Calculations on demicheleite-(Br) (BiSBr) (Pnma, #62) with HSE06@PBE yield a calculated energy band gap of 2.63 eV. Measurements on it find a band gap of 1.88 eV (SbSI type). With PET-OMat-S (machine-learned potential), we obtain for scheelite-type BaMoO4 (I41/a, #88) ((001) plane strained biaxially by -3%) a volume per atom of 16.9 Å³/atom. When unstrained BaMoO4 (I41/a) is measured, the volume is 16.67 Å³/atom (298 K, diffraction). Calculations on AgAl3Bi2Se2 (P-4m2) (at 2 GPa) with DFT (PBEsol) yield a volume per atom of 26.9 Å³/atom. Calculations on MgCd2Te3 (C222, #21) (C222 configuration, 27% heteroatomic pairs) with HSE06 hybrid DFT yield a calculated energy band gap of 1.51 eV. Calculations on Pd8Sn3Pb (Pm) (-1% uniaxial strain along [100]) with r2SCAN meta-GGA yield a volume per atom of 17.2 Å³/atom. With r2SCAN meta-GGA, we obtain for LiMgPdSn (P-42m, #111) a ΔHf of -0.55 eV atom⁻¹. Calculations on GaInO3 (Cmcm, #63) with DFT (PBEsol) yield a ΔHf of -1.69 eV atom⁻¹. With PET-OMat-S (machine-learned potential), we obtain for La3HfN2 (I4/mmm, #139) a c44 of 37.04 GPa, a Poisson's ratio (Hill) of 0.290, a longitudinal sound velocity vl (polycrystalline) of 4.173 km s⁻¹, an isotropic aggregate VS of 2.270 km s⁻¹ and an elastic-constant Debye temperature TD of 267.8 K. With DFT (PBEsol), we obtain for Hf3ZrC2Te2 (P3m1, #156) a bulk modulus B0 of 154 GPa. Calculations on Cu2Sn2Te3 (P21/c, #14) (pressure: 1 GPa) with DFT (PBEsol) yield a lattice parameter a of 6.522 Å, a unit-cell edge length b of 8.643 Å, a c lattice constant of 6.999 Å, a mass density of 7.491 g/cm³, a nearest-neighbor distance averaged over all atoms of 2.691 Å and a shortest Cu nearest-neighbour distance of 2.615 Å. Calculations on NaAg3HfS4 (Imm2, #44) with PET-MAD-S 1.6 (machine-learned potential) yield a volume per atom of 26.6 Å³/atom. With SevenNet-l3i5 (machine-learned potential), we obtain for In5GeS4 (I4/m, #87) a volume per atom of 22.5 Å³/atom.